DFT results

In the lab, C2H8MgN2O4S2 (P21/c) at ambient pressure shows a volume of 12.83 Å³/atom (diffraction). According to r²SCAN+D3(BJ), monoclinic C₂H₈MgN₂O₄S₂ in P2₁/c, #14 (P = 4 GPa) has a volume of 10.0 Å³ per atom. According to rVV10, TiMo2Se2Te4 in P3m1 has a volume of 25.8 Å³ per atom. At the r2SCAN level, trigonal InGa₅P₂Sb₄ in P3m1, #156 (P = 1 GPa) (remark: doubtful: the cell may not be fully relaxed) shows a volume of 26.5 Å³ per atom. According to MACE-MPA-0 (machine-learned potential), rhombohedral PtIn₂SnO₆ in R3, #146 has a volume of 13.2 Å³ per atom. According to LDA, orthorhombic RuAs₄ in C222₁, #20 has a volume of 18.3 Å³ per atom. At the PET-MAD-S 1.6+D3(BJ) (machine-learned potential) level, trigonal Ga₄Al₄TeSe₇ in P3m1, #156 ((0001)-plane biaxial strain: -0.75%) shows a volume of 25.0 Å³ per atom. At the HSE12s level, trigonal Cd₂Hg₄S₃Se₃ in P3m1, #156 shows a volume of 27.4 Å³ per atom. As measured, Se (P21/c) has a volume of 29.25 Å³/atom (150 K, diffraction). According to vdW-DF-C09, Se in R-3m has a volume of 23.4 Å³ per atom. According to PBEsol, cubic Zr₄Fe₇Ge₆ in Im3̄m, #229 ((001)-plane biaxial strain: +3%) (remark: doubtful) has a volume of 14.6 Å³ per atom. According to r2SCAN, tetragonal TiAuZn₂ in P4/mmm, #123 has a volume of 15.6 Å³ per atom. At the LDA+U level, NiPt3O8 in P-3m1 (+2.25% biaxial strain in the (0001) plane) shows a volume of 10.5 Å³ per atom. Experiment gives Sn (I41/amd) a volume of 27.06 Å³/atom (298 K, diffraction). At the PET-OMat-S (machine-learned potential) level, β-Sn in I41/amd shows a volume of 28.5 Å³ per atom. At the WC level, stannite Cu₂HgSnS₄ (P = 8 GPa) shows a volume of 19.4 Å³ per atom. At the PBEsol level, Ge2Sn4Se5Te in P3m1 shows a volume of 25.4 Å³ per atom. At the r2SCAN level, rhombohedral Cs₃RhF₆ in R3̄, #148 shows a volume of 21.3 Å³ per atom. At the r2SCAN level, Zr4AuHgC2 in P-6m2 (remark: doubtful) shows a volume of 17.5 Å³ per atom. According to r²SCAN+D3(BJ)-ATM, tetragonal Ti₅W₄Al in P4/mmm, #123 has a volume of 15.8 Å³ per atom. According to r²SCAN+D3(BJ), Ga4S4TeSe in Cm has a volume of 22.9 Å³ per atom. At the HSE06 level, orthorhombic MgZn₃S₂Se₂ in Pmm2, #25 shows a volume of 22.2 Å³ per atom. Experimentally, unstrained CdGeP2 (I-42d) has a volume of 22.15 Å³/atom (diffraction). According to HSE06, chalcopyrite cadmium germanium diphosphide ((110)-plane biaxial strain: +2.4%) has a volume of 23.2 Å³ per atom. At the optB86b-vdW level, cubic NbWMo₂ in Fm3̄m, #225 shows a volume of 16.1 Å³ per atom. According to r2SCAN, monoclinic Y₄Si₅Ge in C2/m, #12 (uniaxial strain ∥ [001]: -0.5%) has a volume of 20.2 Å³ per atom. At the HSE06 level, MnCoCd2 in P4/mmm (remark: doubtful) shows a volume of 17.4 Å³ per atom. At the rVV10 level, hexagonal carbon bisulfide (CS₂) in P6₃/mmc, #194 shows a volume of 14.4 Å³ per atom. At the PBEsol level, rhombohedral CuInSn in R3̄m, #166 shows a volume of 21.4 Å³ per atom. According to r2SCAN, monoclinic gadolinium dicarbide (GdC₂) in C2/c, #15 has a volume of 14.6 Å³ per atom. At the r2SCAN level, cubic Pd₃In in Pm3̄m, #221 (uniaxial strain ∥ [111]: -0.8%) shows a volume of 16.0 Å³ per atom. According to vdW-DF-cx, Cu2BiScSe4 in Amm2 has a volume of 24.4 Å³ per atom. At the r2SCAN level, monoclinic Sr₅N₂SeS in Cm, #8 shows a volume of 26.0 Å³ per atom. According to PBEsol, tetragonal Hf₅Mn₄Ru in P4/mmm, #123 has a volume of 15.4 Å³ per atom. At the HSE06 level, orthorhombic ScHf₂As in Cmcm, #63 shows a volume of 20.6 Å³ per atom. In experiments on unstrained C4H5NO4S (P-1), the volume is 10.29 Å³/atom (150 K, diffraction). According to r²SCAN+D3(BJ), triclinic C₄H₅NO₄S in P1̄, #2 ((001)-plane biaxial strain: +3%) has a volume of 10.2 Å³ per atom.